Simulation summary

At the r2SCAN+rVV10 level, layered hexagonal (held flat) Al0.67Sc0.33N with P on 8.33% of the anion sites (relaxed lattice parameters and positions (zero stress), one Al32Sc16P4N44 SQS, no configurational averaging) (remark: not checked against measurements) shows a unit-cell edge length a of 3.475 angstrom and a lattice constant c of 4.427 angstrom. When CaPtGe (Pnma) is measured, a = 7.169, b = 4.409, c = 7.438 Å (diffraction, on the paper's own axes). At the r2SCAN level, CaPtGe in Pnma (c > a > b) shows a lattice parameter along the a axis of 7.187 angstrom, a b-axis length of 4.414 angstrom and a lattice parameter c of 7.419 angstrom. According to r2SCAN, layered hexagonal (held flat) Al0.75Sc0.25N with Ga on 16.7% of the cation sites (clamped to the wurtzite phase's (0001) plane at -2% biaxial strain, one quasi-random Al28Sc12Ga8N48 cell) (remark: not checked against measurements) has a unit-cell edge length a of 3.167 angstrom and a lattice constant c of 4.729 angstrom. At the r2SCAN+rVV10 level, ferroelectric orthorhombic (Pca2_1) Hf0.75Zr0.25O2 with 3.12% uncompensated oxygen vacancies (per O site) (relaxed lattice parameters and positions (zero stress), one Hf24Zr8O62 SQS, no configurational averaging) (remark: not checked against measurements) shows a unit-cell edge length a of 5.240 angstrom, a b-axis length of 5.029 angstrom and a lattice constant c of 5.035 angstrom. At the PBEsol level, wurtzite GaN co-doped with Mg (8.33% of cation sites) and Ti (8.33% of cation sites) (relaxed lattice parameters and positions (zero stress), one Ga40Mg4Ti4N48 SQS, no configurational averaging) (remark: not checked against measurements) shows a unit-cell edge length a of 3.209 angstrom and a lattice constant c of 5.183 angstrom. At the r2SCAN+rVV10 level, wurtzite GaN co-doped with Zn (8.33% of cation sites) and Hf (8.33% of cation sites) ((0001) film, -2% biaxial strain, one Ga40Zn4Hf4N48 SQS) (remark: not checked against measurements) shows a unit-cell edge length a of 3.156 angstrom and a lattice constant c of 5.258 angstrom. At the r2SCAN level, Zn-Si co-doped h-BN-like GaN (16.7% Zn, 16.7% Si of cation sites), constrained to be planar (relaxed lattice parameters and positions (zero stress), one Ga32Zn8Si8N48 SQS, no configurational averaging) (remark: not checked against measurements) shows a unit-cell edge length a of 3.274 angstrom and a lattice constant c of 4.690 angstrom. At the r2SCAN+rVV10 level, perovskite-type BaTiO3 ((001)-oriented film under +2% biaxial strain, Amm2 phase, pseudocubic axes with a ≤ b) (remark: not checked against measurements) shows a unit-cell edge length a of 4.086 angstrom, a cell length b of 4.086 angstrom, a lattice parameter c of 3.923 angstrom, a V/Z of 65.49 Å^3 and an average M–X–M angle between connected octahedra of 170.9 °.